Benchmark for C10H5FN2 (P-1)

Volume
- calculated, DFT-LDA: 10.07 Å³/atom
- calculated, HSE06+D3(BJ): 11.24 Å³/atom
- calculated, r²SCAN+rVV10: 10.85 Å³/atom
- calculated, rVV10: 10.96 Å³/atom
- calculated, r²SCAN+D3(BJ): 10.97 Å³/atom
- measured: 11.77 Å³/atom (293 K, diffraction)